First-principles data

CV<sub>2</sub> in P-3m1, #164 by MACE-MPA-0 (machine-learned potential) => wavenumber of the lowest-lying optical phonon at the Brillouin zone centre (negative if imaginary) 193.9 cm^-1
Hf<sub>2</sub>GeSi<sub>3</sub> in C2, #5, in the Ti<sub>2</sub>GeSi<sub>3</sub> lattice by GGA-PBE => density of electronic states g(E) within roughly 0.2 eV on either side of the Fermi level 0.274 states/eV per atom
SnPI in Cm by PET-MAD-S 1.6+D3(BJ) (machine-learned potential) => E<sub>f</sub> -0.09 eV per atom
CsRbGe<sub>2</sub>Cl<sub>6</sub> in Pm, #6 by GGA-PBEsol => minimum distance from Ge to its nearest neighbors 2.328 Å, largest Ge–ligand distance in the first coordination shell 2.339 Å
Ga5AlAs5Sb in P3m1 by GGA-PBEsol => elastic stiffness coefficient c<sub>44</sub> 31.06 GPa
TiSiO<sub>4</sub> in Cmmm, #65, (001)-plane biaxial strain: -0.8% by GGA-PBE (remark: doubtful) => low-frequency dielectric constant 158.9 [experiment: Ti0.5Si0.5O2 (alloy): static permittivity 23 (sol-gel film calcined at 600 C, 0.5 kHz to 13 MHz, approximate)]
Rb<sub>2</sub>TeBr<sub>6</sub> in Fm-3m, #225, in the Rb<sub>2</sub>TeCl<sub>6</sub> lattice by GGA-PBE => low-frequency dielectric constant 9.0
WMo2Si6 in C222, +2% uniaxial strain along [100], other dimensions held by HSE (remark: doubtful: the step to a band edge, which was taken from another method's bands, may not hold here) => calculated energy band gap 0.41 eV
RuMoN in P4/nmm, #129, in the TaMoN lattice by GGA-PBEsol => density of electronic states g(E) within roughly 0.2 eV on either side of the Fermi level 0.906 states/eV per atom, free-carrier plasma energy averaged over all directions 4.397 eV, Drude ħω_p (ab-plane component) 5.080 eV, c-axis Drude plasma frequency 2.527 eV, orientation-averaged ρλ product 9.406 10⁻¹⁶ Ω m², ρλ figure of merit for basal-plane transport 7.259 10⁻¹⁶ Ω m²
Ca2ZnF6 in Immm by PBE+D3(BJ) => average volume per atom 12.7 Å³/atom
Al<sub>3</sub>NP<sub>2</sub> in P3m1, #156, (0001)-plane biaxial strain: +3% by LDA => strain energy 18.29 meV/atom, mean in-plane stress σ<sub>∥</sub> (positive = tensile) 5.696 GPa
SbNbO<sub>4</sub> in Cmmm, #65, at a pressure of 8 GPa by PET-OMat-S (machine-learned potential) => average volume per atom 13.2 Å³/atom [experiment: SbNbO4 (Pna21) at ambient pressure: volume 13.47 Å³/atom (diffraction)]
In<sub>2</sub>GaAlO<sub>6</sub> in P-6m2, #187 by GW (G0W0@PBEsol) => calculated energy band gap 3.52 eV
Se in P3<sub>1</sub>21, #152 by r2SCAN+rVV10 (remark: without LO-TO splitting) => ω<sub>max</sub>(Γ) 230 cm^-1 [experiment: highest zone-centre phonon 237 cm⁻¹ (trigonal, A1 Raman)]
Ba<sub>4</sub>Ti<sub>3</sub>O<sub>10</sub> in Cmce, #64, -0.75% uniaxial strain parallel to [010] by SevenNet-l3i5 (machine-learned potential) => strain energy 0.427 meV/atom, stress along the uniaxial loading direction (positive for tension) -1.261 GPa
AsFeNi<sub>2</sub>O<sub>6</sub> in R3, #146 by MACE-MPA-0 (machine-learned potential) => G<sub>VRH</sub> 90.12 GPa, E<sub>VRH</sub> 236.7 GPa, elastic stiffness coefficient c<sub>11</sub> 348.6 GPa, elastic stiffness coefficient c<sub>12</sub> 162.7 GPa, elastic stiffness coefficient c<sub>13</sub> 139.5 GPa, elastic stiffness coefficient c<sub>33</sub> 325.0 GPa
PbSi<sub>5</sub>C<sub>6</sub> in P3m1, #156, (10-10)-plane biaxial strain: +1.6% by GGA-PBEsol => strain energy 7.974 meV/atom, mean in-plane stress σ<sub>∥</sub> (positive = tensile) 7.048 GPa
marcasite-type RuAs<sub>2</sub> by r²SCAN => elastic Debye temperature θ<sub>D</sub> 486.6 K
PtAuIn<sub>2</sub>Ge<sub>2</sub> in R-3m, #166, -1.6% uniaxial strain parallel to [11-20] by SevenNet-l3i5 (machine-learned potential) => strain energy 0.598 meV/atom, stress along the uniaxial loading direction (positive for tension) -0.529 GPa
Nb<sub>3</sub>Mo<sub>3</sub>AgAl in Pmm2, #25 by PET-OMat-S (machine-learned potential) (remark: without LO-TO splitting) => ω<sub>max</sub>(Γ) 316 cm^-1
zinc blende AlAs in F-43m, #216, +2.25% equibiaxial strain in (001), other strain components zero by PET-OMat-S (machine-learned potential) => strain energy 10.74 meV/atom, mean in-plane stress σ<sub>∥</sub> (positive = tensile) 3.122 GPa
Ta<sub>2</sub>Nb<sub>2</sub>CN<sub>3</sub> in I4/mmm, #139, at a pressure of 10 GPa by SCAN => density of electronic states g(E) within roughly 0.2 eV on either side of the Fermi level 0.419 states/eV per atom
CuAu-type NaBi by PW91 => B<sub>0</sub> 30 GPa
PbSi<sub>4</sub>C<sub>3</sub>Ge<sub>2</sub> in P3m1, #156 by GFN1-xTB (tight binding) => average volume per atom 16.1 Å³/atom